1. cuprite dicopper oxide: r²SCAN shear modulus (VRH average) 7.34 GPa, polycrystalline Young's modulus (Hill) 21.60 GPa, C11 139.1 GPa, C12 121.4 GPa, C44 6.48 GPa [experiment: shear modulus 10.3 GPa (Cu2O type, 293 K, Hill average from single-crystal elastic constants, ultrasonic pulse), Young's modulus 30.12 GPa, C11 126.1 GPa (cuprite, 293 K), C12 105 GPa, C44 12.14 GPa (293 K, ultrasonic pulse echo)]
2. Pt3SSe3Te2 (space group No. 156): r²SCAN calculated band-gap energy 0.00 eV
3. LuSc2LaO6 (space group No. 155): HSE calculated band-gap energy 5.40 eV
4. SnSi5C6 (space group P3m1): GGA-PBE lowest optical-branch frequency at the BZ center (negative for an imaginary mode) 91.01 1/cm
5. FeCrCN (space group No. 156), ε_biax = -2.4% in the (0001) plane: r²SCAN total magnetic moment per atom 0.79 μ_B/atom
6. 2H-zinc(II) sulfide, [1-100] axis strained by +3%, remaining dimensions unchanged: GLLB-SC effective mass of electrons 0.19 m0 [experiment: unstrained ZnS (P63mc): electron mass 0.28 m_e (experimental value quoted from Madelung's 1992 compilation)]
7. Zn2FeNb (space group No. 123): WC total magnetic moment per atom 0.60 μ_B/atom
8. NiK2O2 (space group No. 139), ε_biax = -2% in the (001) plane: GGA-PBEsol calculated band-gap energy 0.58 eV
9. GaIn3Cu4O8 (space group No. 10), under uniaxial strain of +2% in the [100] direction: GGA-PBEsol (remark: doubtful) harmonic average of the effective mass of holes over crystal directions 2.701 m0
10. PbMo6Se4S4 (space group No. 2), ε_biax = +0.5% in the (001) plane: GGA-PBE atomic volume 20.7 A^3/atom
11. ZnGd3Na3Sb4 (space group No. 36): PBE+U total magnetic moment per atom 0.67 μ_B/atom
12. SnSrF2I2, ultrathin sheet: GGA-PBEsol mean 2D Young's modulus 50.52 N/m